2H-SiC (P63mc): calculated and measured properties

### Electronic dielectric constant
| source | value | notes |
|---|---|---|
| HSE | 6.44 | calculated |
| DFT-LDA | 7.054 | calculated |
| r²SCAN | 6.59 | calculated |
| GGA-PBEsol | 7.144 | calculated |
| r2SCAN shifted to the HSE06 gap | 6.23 | calculated |
| GGA-PBE | 7.075 | calculated |
| r2SCANh | 6.4 | calculated |
| PBE+D3(BJ) | 7.075 | calculated |
| revPBE | 7.099 | calculated |
| r2SCAN+D4 | 6.569 | calculated |
| HSE06, on the structure from r2SCAN | 6.44 | calculated |
| PBE+D3 | 7.056 | calculated |
| r2SCAN+rVV10 with independent particles and HSE06's gap | 6.24 | calculated |
| PBEsol+D3(BJ) | 7.128 | calculated |
| experiment | 6.51 | 2H, in the basal plane |
| experiment | 6.84 | 2H, along c |

### Density
| source | value | notes |
|---|---|---|
| r2SCAN+rVV10 | 3.23 g/cm³ | calculated |
| r2SCANh | 3.24 g/cm³ | calculated |
| GGA-PBEsol | 3.214 g/cm³ | calculated |
| r²SCAN | 3.22 g/cm³ | calculated |
| HSE06+D3 | 3.31 g/cm³ | calculated |
| GGA-PBE | 3.17 g/cm³ | calculated |
| HSEsol | 3.27 g/cm³ | calculated |
| HSE | 3.24 g/cm³ | calculated |
| DFT-LDA | 3.282 g/cm³ | calculated |
| experiment | 3.2 g/cm³ | 2H wurtzite, single crystal, X-ray density, X-ray diffraction |
| experiment | 3.18 g/cm³ | α (2H), single crystal, whiskers |
| experiment | 3.214 g/cm³ | 2H |
| experiment | 3.2187 g/cm³ | 2H, 298 K, from lattice parameters |

### Volume
| source | value | notes |
|---|---|---|
| r²SCAN | 10.34 Å³/atom | calculated |
| PET-OMat-S (machine-learned potential) | 10.5 Å³/atom | calculated |
| PW91 | 10.64 Å³/atom | calculated |
| GGA-PBEsol | 10.36 Å³/atom | calculated |
| RPBE | 10.69 Å³/atom | calculated |
| DFT-LDA | 10.14 Å³/atom | calculated |
| PBEsol+D3 | 10.39 Å³/atom | calculated |
| SevenNet-l3i5 (machine-learned potential) | 10.5 Å³/atom | calculated |
| vdW-DF2 | 11.17 Å³/atom | calculated |
| PBE+D4 | 10.27 Å³/atom | calculated |
| optB88-vdW | 10.51 Å³/atom | calculated |
| non-SCC DFTB (tight binding) | 10.56 Å³/atom | calculated |
| GGA-PBE | 10.5 Å³/atom | calculated |
| rev-vdW-DF2 | 10.45 Å³/atom | calculated |
| experiment | 10.34 Å³/atom | diffraction |